formula; space group; method; remark; formation energy [eV per atom]; expt.
orthorhombic SrPbO3; Cmcm, No. 63; vdW-DF-cx; doubtful: it includes the strain energy of another functional's geometry; -1.90; SrPbO3 (Pnma): formation enthalpy -949.4 kJ/mol (powder, 298.15 K, isoperibol solution calorimetry in 6M HCl)
orthorhombic LiNbSO; Imm2, No. 44; PBE; -; -1.60; -
TaSiC2; P3m1; PBEsol; -; 0.01; -
orthorhombic HfNbO4; Pmmn, No. 59; r²SCAN; -; -3.14; -